Formula; Space group; expt.; Method; Result
hydrogen bromide phase III; Cmc2₁; -; r²SCAN+rVV10; calculated least direct gap 5.15 eV
HfSc₂O₅; Cmcm; -; GGA-PBE; calculated least direct gap 4.83 eV
cuprite-type disilver oxide; -; band gap 1.2 eV (300 K); HSE; calculated least direct gap 1.14 eV
CrNa₂H₂F₈; C2/m; -; r²SCAN+U; calculated least direct gap 1.39 eV
CrLiGeO₄; P4̄m2; CrLiGeO4 (spinel, Fd-3m): density 4.72 g/cm³ (X-ray density); HSE; "calculated least direct gap 4.37 eV; density 4.72 g/cm³"
plumbous iodide; I4̄2d; PbI2 (P-3m1): band gap 2.3 eV; HSE; calculated least direct gap 2.98 eV
Cr₂CaO₆; C2/c; -; r²SCAN+rVV10; calculated least direct gap 0.78 eV
Ni₃Ac₄O₉; I4mm; -; HSE; calculated least direct gap 2.01 eV
BiHfSbO6; P312; -; r²SCANh; "calculated least direct gap 3.71 eV; density 8.13 g/cm³; energy above competing phases 87 meV/atom"
MnCaF₄; I4₁/amd; -; HSE; calculated least direct gap 6.48 eV
caesium nickel chloride; P6₃/mmc; optical gap 3.51 eV (powder, diffuse reflectance); HSE; "calculated least direct gap 4.53 eV; density 3.54 g/cm³"
CuKS; Cmcm; -; HSE; calculated least direct gap 3.44 eV